* Zr6CO2, film with its surfaces parallel to the (10-10) planes, slab thickness of about 15 Å, surface indexed in the ordered cell: HSEsol theoretical band gap 0.00 eV
* Cr2Ga2Se5S (Cm, #8): optB88-vdW (remark: doubtful: it includes the strain energy of another functional's geometry) energy of mixing from CrGaSe3 and CrGaS3 in the Cmc21 structure 5.581 meV/atom
* CuPN2 (I-42d, #122), Mo_P center, 25% Mo substitution: r²SCAN (remark: doubtful: differences from other cells or methods may come from unequal k-meshes, smearings or other settings) largest spin moment on one atom 0.577 μB
* Ba2GeNAs (P21/m), neutral As vacancy, 40-atom cell, from the pure elements: HSE06 (remark: doubtful: it includes the strain energy of another functional's geometry) formation energy 2.47 eV
* CaIrB (calcium iridium boride) (C2/m, #12), (100) face, d_slab = 7.0 Å: r²SCAN mean distance to the nearest neighbour 2.310 Å, distance between the film's outermost nuclei 5.516 Å, shortest distance between two atoms 1.964 Å
* Pt4SSe5Te2 (P3m1, #156), As_Se center (site 1 of 5), substitution level 1/15: rev-vdW-DF2 (remark: doubtful: it includes the strain energy of another functional's geometry) substitution energy 0.15 eV
* CoPt3Ni3 (Imm2): GGA-PBEsol formation energy -0.04 eV/atom
* wurtsalt ZnZrN2(11-20) slab (P3m1, #156), d_slab = 6.5 Å: r2SCAN+rVV10 electron affinity 2.09 eV
* Mo-Ni compound MoNi5 (Cmmm, #65), (100) face, d_slab = 5.3 Å: r²SCAN density of states within about 0.2 eV of the Fermi level 1.248 states/eV per atom
* Sc4CBi2 (I4/mmm): PET-OMat-S (machine-learned potential) volume 22.2 Å³/atom
* NbTi5C6 (niobium titanium carbide) (C2/m, #12): GGA-PBEsol elastic Debye temperature 922.3 K
* Cu2O3 (Fdd2), (010) surface, 14.9 Å film: r2SCAN+D3(BJ) ionization energy 6.90 eV
* Ag-Al compound AgAl6 (R-3m, #166), (11-20) face, d_slab = 4.3 Å: HSE06 (remark: doubtful: it includes the strain energy of another functional's geometry) surface energy 1.00 J/m2
* SrNb2V2O11 (Cm), Ta substituting for V (site 1 of 2), 1 in 4: HSE06 theoretical widest gap near the Fermi level 3.850 eV, theoretical gap between filled and empty levels 3.850 eV; vs lab value: undoped SrNb2V2O11 (Cm): band gap = 2.01 eV (powder, UV-vis diffuse reflectance)
* RbLiBr2 (rubidium lithium bromide) (P4/nmm, #129), Te_Br center (6-fold site), substitution level 1/16: HISS net spin moment of the cell 1 μB, largest spin moment on one atom 0.538 μB
* RhPt2Sn4 (R-3m): PET-OMAD-S (machine-learned potential) volume 20.6 Å³/atom